At the HSE06 hybrid DFT level, Lu3AlO6 (R-3) shows a computed minimum vertical gap between the valence and conduction bands of 6.31 eV, a bandgap calculated with spin–orbit coupling (SOC) of 6.11 eV and a computed lowest direct bandgap including spin-orbit interaction of 6.27 eV. According to r2SCAN meta-GGA, triclinic Na2HP3O9 (P-1) has a computed minimum vertical gap between the valence and conduction bands of 6.19 eV. At the HSE06 hybrid DFT level, rhombohedral Ti(SO4)2 (R3) shows a computed minimum vertical gap between the valence and conduction bands of 3.98 eV and a bandgap calculated with spin–orbit coupling (SOC) of 3.93 eV. According to GW (G0W0@r2SCAN), orthorhombic YOF (Pnma) has a computed minimum vertical gap between the valence and conduction bands of 8.04 eV, a Z factor at the valence band edge of 0.78, a QP weight at the CBM of 0.86, a bandgap calculated with spin–orbit coupling (SOC) of 8.04 eV and a computed lowest direct bandgap including spin-orbit interaction of 8.04 eV. Experiment gives YOF (R-3m) a band gap of 7.2 eV (powder). At the HSE06 hybrid DFT level, monoclinic lithium thallium uranium sulfide (Li2Tl2US4) (C2/m) shows a computed minimum vertical gap between the valence and conduction bands of 2.50 eV. According to r2SCAN+rVV10, K3Tb2ScS6 (C2/m) (remark: 4f levels left out) has a computed minimum vertical gap between the valence and conduction bands of 2.83 eV. According to HSE06 hybrid DFT, trigonal rubidium lithium thorium chloride (RbLiThCl6) (P-31c) has a computed minimum vertical gap between the valence and conduction bands of 6.73 eV, a bandgap calculated with spin–orbit coupling (SOC) of 6.63 eV and a computed lowest direct bandgap including spin-orbit interaction of 6.65 eV. At the HSE06 hybrid DFT level, SrCu2GeSe4 (Ama2) shows a computed minimum vertical gap between the valence and conduction bands of 1.85 eV and a bandgap calculated with spin–orbit coupling (SOC) of 1.70 eV. According to HSE06 hybrid DFT, tetragonal FeSn2Te2F2 (P-4m2) has a computed minimum vertical gap between the valence and conduction bands of 1.41 eV. At the GW (G0W0@HSE06) level, tetragonal BeZnGe2As4 (I-42m) shows a computed minimum vertical gap between the valence and conduction bands of 1.00 eV, a Z factor at the valence band edge of 0.78 and a QP weight at the CBM of 0.79. According to HSE06 hybrid DFT, hexagonal nickel vanadium sulfide (NiV4S8) (P63/mmc) has a computed minimum vertical gap between the valence and conduction bands of 1.02 eV. According to HSE06 hybrid DFT, triclinic PdClF3 (P1) has a computed minimum vertical gap between the valence and conduction bands of 0.62 eV. At the r2SCAN+rVV10 level, CsNa2CrS4 (I-42m) shows a computed minimum vertical gap between the valence and conduction bands of 0.41 eV. According to HSE06 hybrid DFT, monoclinic Mn3O2(BO3) (P2/m) has a computed minimum vertical gap between the valence and conduction bands of 1.02 eV. At the HSE06 hybrid DFT level, monoclinic Li2B12H12 (P21/c) shows a computed minimum vertical gap between the valence and conduction bands of 6.88 eV and a bandgap calculated with spin–orbit coupling (SOC) of 6.88 eV. According to HSE06 hybrid DFT, cubic lithium copper zirconium selenide (LiCu3ZrSe4) (P-43m) has a computed minimum vertical gap between the valence and conduction bands of 2.89 eV and a bandgap calculated with spin–orbit coupling (SOC) of 2.66 eV.